{"formula": "La2Ag4MgIn intermetallic", "sg": "P4/mmm", "xc": "r2SCAN", "computed E_g [eV]": 0.00}
{"formula": "zinc-blende BP", "experiment": "static permittivity 11", "xc": "LDA", "remark": "doubtful", "static ε_r": 9.3}
{"formula": "zirconium sulfide (ZrS2)", "sg": "P21/c", "case": "(0 0 1)-oriented surface, 12.4 Å film", "xc": "PBEsol", "⟨d_NN⟩ [angstrom]": 2.475, "extent of the slab's atomic coordinates along the surface normal [angstrom]": 11.73, "shortest interatomic distance [angstrom]": 2.352}
{"formula": "Ta3Al5", "sg": "P4/mmm", "case": "Ge substituting for Al (next to 6 Al and 6 Ta), 1 in 20", "xc": "r2SCAN", "electronic density of states near the Fermi level (within about 0.4 eV) [states/eV per atom]": 0.423}
{"formula": "bismuth ruthenium oxide (BiRuO3)", "sg": "R3c", "xc": "r2SCAN", "length of lattice vector a [angstrom]": 5.749, "c-axis lattice parameter [angstrom]": 12.72}
{"formula": "cerium zirconium oxide (Ce3ZrO8)", "sg": "Pm-3m", "xc": "PBE", "m_e* [mₑ]": 6.24}
{"formula": "ScVSi2S2", "sg": "P4mm", "case": "In substituting for Si, 1 in 8", "xc": "PBEsol", "length of lattice vector a [angstrom]": 3.464, "c-axis lattice parameter [angstrom]": 7.692, "mean distance between the dopant and its 8 nearest neighbours [angstrom]": 2.698, "per-atom volume change ΔV/V_0 [%]": 3.261}
{"formula": "iridium tungsten oxide (IrWO5)", "sg": "Amm2", "xc": "r2SCAN", "electronic density of states near the Fermi level (within about 0.2 eV) [states/eV per atom]": 0.239}
{"formula": "niobium phosphide (NbP2)", "sg": "C2/m", "case": "neutral boron at an interstitial site, 36-atom cell, P-rich", "xc": "PBE", "remark": "doubtful: it includes the strain energy of another functional's geometry", "formation energy E_f [eV]": 1.85}
{"formula": "AlBNP", "sg": "P-6m2", "case": "neutral boron antisite on the aluminum site, 48-atom cell", "xc": "PBE+D3(BJ)", "average outward displacement of the defect's nearest neighbors [angstrom]": -0.286, "greatest distance moved by any host atom [angstrom]": 0.286}
{"formula": "TiNbCo4 intermetallic", "sg": "F-43m", "case": "neutral niobium antisite on the titanium site, 24-atom cell, from the pure elements", "xc": "PET-OMat-S (machine-learned potential)", "formation energy E_f [eV]": 0.51}
{"formula": "Ge5SiP6", "sg": "Cm", "case": "two-dimensional crystal, 2 layers", "xc": "PBE+D3(BJ)", "⟨d_NN⟩ [angstrom]": 2.338, "vertical height h between the lowest and highest atoms [angstrom]": 11.02, "mean interlayer distance [angstrom]": 6.171}
{"formula": "FeCo2", "case": "(0001) film, about 12 Å thick ({111} on the underlying cubic axes), with Pd for the outermost Co", "xc": "PBEsol", "electronic density of states near the Fermi level (within about 0.2 eV) [states/eV per atom]": 0.886, "spin polarization near the Fermi level [%]": -48.68, "highest spin magnetic moment among all atomic sites [μ_B]": 2.614}
{"formula": "Bi2O2Se (1 0 1) surface", "sg": "I4/mmm", "case": "3.7 Å film", "xc": "r2SCAN", "remark": "doubtful: it includes the strain energy of another functional's geometry", "γ_surf [J/m2]": 0.39}
{"formula": "Ruddlesden–Popper Li2SrNb2O7", "sg": "Cmcm", "xc": "r2SCAN+rVV10", "m_e* [mₑ]": 0.47}
{"formula": "PbGe2Si9C12", "sg": "P3m1", "xc": "GFN1-xTB (tight binding)", "m_e* [mₑ]": 0.48}
{"formula": "Ge3Si3N8", "sg": "Imm2", "case": "indium on the germanium site (4-fold site), 1 in 6", "xc": "r2SCAN", "length of lattice vector a [angstrom]": 5.665, "b-axis length [angstrom]": 5.731, "c-axis lattice parameter [angstrom]": 8.099, "mean distance between the dopant and its 4 nearest neighbours [angstrom]": 2.036, "per-atom volume change ΔV/V_0 [%]": 3.681}
{"formula": "TiPN3", "sg": "Amm2", "case": "neutral missing nitrogen atom (next to 1 P), 30-atom cell", "xc": "PBE", "remark": "doubtful", "cell spin magnetic moment [μ_B]": 0.324, "highest spin magnetic moment among all atomic sites [μ_B]": 0.075}
{"formula": "MnFeCo2 intermetallic", "sg": "Immm", "case": "(0 1 0)-oriented surface, 6.1 Å film", "xc": "PBEsol", "remark": "doubtful: it includes the strain energy of another functional's geometry", "γ_surf [J/m2]": 2.88}
{"formula": "In2PSb", "sg": "P3m1", "case": "(11-20) surface, 4.4 Å film", "xc": "PBE", "electron affinity (EA) [eV]": 3.61}
{"formula": "cobalt indium sulfide (Co3In2S2)", "sg": "R-3m", "case": "neutral indium antisite on the cobalt site, 28-atom cell, from the pure elements", "xc": "PET-OMat-S (machine-learned potential)", "formation energy E_f [eV]": 2.13}
{"formula": "MgZnO2", "sg": "P-4m2", "xc": "PBE", "cell volume per atom [Å3/atom]": 12.3}
{"formula": "zinc-blende FeN (1 1 0) surface", "sg": "F-43m", "case": "10.5 Å film", "xc": "revPBE", "remark": "doubtful", "computed E_g [eV]": 0.00}
{"formula": "silver indium sulfide (AgInS2)", "sg": "Ama2", "experiment": "AgInS2 (R-3m): volume 19.76 Å³/atom (diffraction)", "xc": "SevenNet-0+D3(BJ) (machine-learned potential)", "cell volume per atom [Å3/atom]": 24.4}